formula	space group	case	functional	remark	top optical phonon [cm⁻¹]	experiment
rhombohedral Zr₄C₂AsO	R-3m, no. 166	-	SevenNet-l3i5 (machine-learned potential)	without LO-TO splitting	533	-
Co2AgCu2	I4mm	-	EAM (force field)	without LO-TO splitting	272	-
orthorhombic TiAu₃	Pmmn, no. 59	-	PET-OMat-S (machine-learned potential)	without LO-TO splitting	212	-
rhombohedral SrPdF₆	R-3m, no. 166	-	PET-MAD-S 1.6 (machine-learned potential)	without LO-TO splitting	580	-
monoclinic magnesium metaphosphate	C2/m, no. 12	-	CHGNet 0.3.0+D3(BJ) (machine-learned potential)	without LO-TO splitting	1230	-
Lu2AsBi	P4/nmm	-	hybrid DFT (HSE06)	without LO-TO splitting	220	-
tetragonal CuPbSeF	P4/nmm, no. 129	-	DFT-PBEsol	without LO-TO splitting	240	-
monoclinic MnPd₂Ni₆	C2/m, no. 12	-	PET-OMat-S (machine-learned potential)	without LO-TO splitting	261	-
rhombohedral HgPb₄Se₅	R-3m, no. 166	-	MACE-MPA-0 (machine-learned potential)	without LO-TO splitting	162	-
monoclinic Zn₈SeS₃Te₄	C2, no. 5	-	PET-OMat-S (machine-learned potential)	without LO-TO splitting	274	-
cubic CdIrNiGa	F-43m, no. 216	-	DFT-PBEsol	without LO-TO splitting	205	-
orthorhombic AuPdNiGa	Pmmm, no. 47	-	DFT (LDA)	without LO-TO splitting	232	-
MgGa6Al	P4/mmm	-	HSEsol	without LO-TO splitting	236	-
orthoenstatite-type magnesium metagermanate	-	(001) biaxial strain, ε = -1.5%	DFT (r2SCAN)	without LO-TO splitting	930	unstrained MgGeO3 (Pbca): highest zone-centre phonon 903 cm⁻¹ (powder, micro-Raman spectroscopy)
AuGaCl4	I-4	-	WC	without LO-TO splitting	356	-
Au2CdGeSe2Te2	Fmm2	-	SevenNet-0 (machine-learned potential)	without LO-TO splitting	186	-